PbBeZn₂Se₄ in P3m1 by DFT-HSE06 => conduction-band effective mass 0.91 m0
C4H2N2Te4 in P21/c, at 4.5 GPa by rVV10 => D_calc 5.020 g/cm^3, nearest-neighbor distance averaged over all atoms 1.502 Å, first-shell ⟨d⟩ at the Te site 2.104 Å
Ti₃TaC₃ in Cmcm, (010)-plane biaxial strain: +1.6%, cell clamped out of plane by HSEsol+SOC => DOS near EF (about ±0.4 eV) 0.302 states/eV per atom
Co₂MnPd in P4/nmm by DFT (LDA) (remark: doubtful) => E_MCA (positive: easy axis, negative: easy plane) -0.133 meV atom⁻¹, K_MCA (> 0 for an easy axis) -1.875 MJ/m³
BaPd₂Ga in R-3m, biaxially strained by -1.5% in the (0001) plane by DFT-PBEsol => average volume per atom 22.6 A^3/atom
C3H9ISn in P21/m by PET-OMat-S+D3(BJ) (machine-learned potential) => average volume per atom 13.4 A^3/atom
CoAg₂Al₂ in R3m, spin-unpolarized by DFT-PBEsol => lattice parameter along the a axis 2.810 Å, D_calc 7.434 g/cm^3, nearest-neighbor distance averaged over all atoms 2.606 Å
Pt₆Se in R-3m by WC => DOS near EF (about ±0.2 eV) 0.658 states/eV per atom
CuAuAgSn2 in P3m1 by DFT-HSE06 => average volume per atom 20.6 A^3/atom
K₄TlInCl₆ in C2/m, biaxially strained by +1.5% in the (010) plane by PET-OMAD-S (machine-learned potential) => average volume per atom 31.2 A^3/atom
BeHg2SeTe2 in Imm2 by revPBE0 => theoretical E_gap 1.45 eV
Nb₂V₂Cr₆CoNi in P2/m by r²SCAN+rVV10 => ΔHf 0.15 eV per atom
Sr₂BiSbO₂Te₃ in Cm by DFT-PBEsol (remark: doubtful) => reciprocal of the direction-averaged inverse hole effective mass 0.305 m0
Nb2MoCrN4 in P-6m2 by DFT-r2SCAN => D_calc 8.179 g/cm^3, nearest-neighbor distance averaged over all atoms 2.124 Å, lattice parameter along the a axis 2.842 Å, cell parameter along the c axis 11.31 Å, mean bond length between the Nb site and its 6 nearest neighbours 2.246 Å
C₆H₆N₄O₂ in P-1, at 4 GPa by TASK => theoretical E_gap 2.77 eV
ordered Ti₀.₅Zr₀.₅Se₁.₇₅Te₀.₂₅ in Pm by vdW-DF2 (remark: doubtful: it includes the strain energy of another functional's geometry) => ΔHf -1.12 eV per atom
CScMo in P3m1 by DFT-PBEsol => DOS near EF (about ±0.2 eV) 0.670 states/eV per atom
Ba₂MgS₂Br₂ in I4/mmm, biaxially strained by +1.2% in the (001) plane by DFT (LDA) => average volume per atom 27.9 A^3/atom
Zr₄PtIn₂Ga in I4/mmm by GAM => DOS near EF (about ±0.4 eV) 0.756 states/eV per atom
Pb₆SSe₄Te in P3m1, biaxially strained by +1.2% in the (0001) plane by DFT-r2SCAN => average volume per atom 30.2 A^3/atom
HfZr3S6Se2 in P3m1 by DFT-HSE06 => theoretical minimum direct energy gap 1.423 eV, reciprocal of the direction-averaged inverse hole effective mass 0.277 m0, median of the energy distribution of optical transitions 5.033 eV
LiZn₂AlSe₄ in I-4 by rSCAN => average volume per atom 22.7 A^3/atom
SrMg2Sb2O8 in R-3, +0.75% biaxial strain in the (0001) plane by WC => theoretical minimum direct energy gap 2.209 eV
RbZnP in P-6m2 by DFT-HSE06 => ΔHf -0.48 eV per atom
TiWIrCu in Pm, at the lattice parameters of TiWNiCu by DFT-HSE06 => DOS near EF (about ±0.2 eV) 0.465 states/eV per atom
ordered Ti₀.₀₆₂₅Zr₀.₉₃₇₅ in Pm-3m by DFT-PBEsol => average volume per atom 21.5 A^3/atom
Pb2NbO4 in I4/mmm by BEEF-vdW => average volume per atom 15.7 A^3/atom
TiSe2 in R-3m by vdW-DF2 => bulk elastic modulus 29 GPa
TaSiC2 in P3m1, +1.6% biaxial strain in the (0001) plane, other dimensions held by DFT-r2SCAN => DOS near EF (about ±0.4 eV) 0.297 states/eV per atom, strain energy 9.637 meV atom⁻¹, mean in-plane stress (negative in compression) 7.673 GPa
ordered CaHf₀.₅Ti₀.₅O₃ in I4/m, at 1.5 GPa by DFT-r2SCAN => average volume per atom 11.9 A^3/atom
Y4AlSiNO8 in P21/c by DFT-HSE06 => average volume per atom 13.4 A^3/atom; vs lab value: volume 13.43 Å³/atom (300 K, diffraction)
W₅Cu in P4/mmm by BEEF-vdW => DOS near EF (about ±0.2 eV) 0.610 states/eV per atom